Computed values

MnFeCo3Ni3 (space group P4mm), (001) biaxial strain, ε = +2.25%
functional: MEAM (force field)
cell volume per atom: 11.4 Å^3/atom

ordered CdS0.5Se0.5, freestanding sheet
functional: PET-MAD-S 1.6 (machine-learned potential)
average two-dimensional elastic modulus E_2D: 65.82 N/m

HgAlInS2Se2 (space group C2)
functional: HSE06@PBE
calculated VBM–CBM gap: 2.07 eV

CdSiSe2 (space group P-6m2)
functional: DFT-PBE
D(E) averaged from about 0.2 eV below to about 0.2 eV above E_F: 0.253 states/eV per atom

CdHgS2 (space group P3m1), P3m1 order with 17% unlike pairs
functional: Stillinger-Weber (force field)
total energy minus that of the P3m1 configuration in which 33% of pairs are unlike: 0.002 meV per atom

TlAlBi2 (space group P4/mmm)
functional: DFT (LDA)
remark: doubtful
mean carrier speed at the Fermi energy: 6.120 10⁵ m/s

EuPd4B4 (space group P4_2/n)
functional: PBE+U
formation energy per atom: -0.22 eV atom⁻¹

Ti4TaC5 (space group R-3m)
functional: PET-OMat-S (machine-learned potential)
formation energy per atom: -0.85 eV atom⁻¹

ordered Si0.5Ge0.5 (space group R-3m), ε_biax = +3% in the (10-10) plane, all other strains zero
functional: Tersoff (force field)
wavenumber of the lowest-lying optical phonon at the Brillouin zone centre (negative if imaginary): 142.2 cm^-1

willemite-II Si3N4 (space group I-43d), at 20 GPa
functional: DFT-PBE
cell volume per atom: 9.1 Å^3/atom
experiment: Si3N4 (P63/m) at ambient pressure: volume = 10.39 Å³/atom (150 K, diffraction)

Au4Ag (space group C2/m)
functional: PET-OMAD-S (machine-learned potential)
incompressibility: 147 GPa

Ti3CoPd2Ge3 (space group Amm2)
functional: DFT-r2SCAN
cell volume per atom: 14.9 Å^3/atom

AgTlSe (space group Pnma)
functional: PET-OMat-S (machine-learned potential)
cell volume per atom: 25.3 Å^3/atom
experiment: volume = 25.11 Å³/atom (diffraction)

ordered Hf0.75Zr0.25Se2, freestanding sheet, uniaxial Δa/a_0 = +6%, with a the shortest lattice vector
functional: DFT-PBE
effective mass of electrons: 0.36 m_0

Cs2Ge2Br3I3 (space group Cm), -3.6% biaxial strain in the (001) plane, other dimensions held
functional: DFT (LDA)
calculated minimum vertical band gap: 0.259 eV

ordered Sn0.25Si0.25Ge0.5 (space group P-4m2), uniaxial strain ∥ [100]: -3%, transverse dimensions constant
functional: PET-MAD-S 1.6 (machine-learned potential)
E_strain: 8.382 meV per atom
σ_uniaxial (tensile > 0): -3.681 GPa

hexagonal La2O3 (space group P-3m1), -1% biaxial strain in the (0001) plane
functional: PBE+D3(BJ)
remark: doubtful
effective mass of electrons: 1.46 m_0

PtCd2Zn (space group P4/mmm)
functional: LAK
remark: doubtful: it includes the strain energy of another functional's geometry
formation energy per atom: -0.10 eV atom⁻¹

Sr2ZrGeO6 (space group Amm2)
functional: DFT-PBEsol
cell volume per atom: 12.8 Å^3/atom

CoFeCTe (space group Pmn2_1)
functional: DFT-PBEsol
D(E) averaged from about 0.2 eV below to about 0.2 eV above E_F: 0.578 states/eV per atom

ScAlO3 (space group R-3c)
functional: r2SCAN+D3(BJ)
cell volume per atom: 9.3 Å^3/atom
experiment: ScAlO3 (Pnma): volume = 9.30 Å³/atom (293 K, diffraction)

ordered W0.5Mo0.5Te2 (space group P-6m2), 1.5 GPa
functional: rev-vdW-DF2
cell volume per atom: 24.5 Å^3/atom

PbZnS2 (space group P3m1)
functional: DFT (LDA)
c11: 74.63 GPa
c12: 34.72 GPa
c13: 29.54 GPa
c33: 81.21 GPa
c44: -44.26 GPa

GaTe, freestanding sheet, in-plane uniaxial ε = +1%, ⊥ shortest lattice translation
functional: PBEsol+D3(BJ)
wavenumber of the lowest-lying optical phonon at the Brillouin zone centre (negative if imaginary): 40.19 cm^-1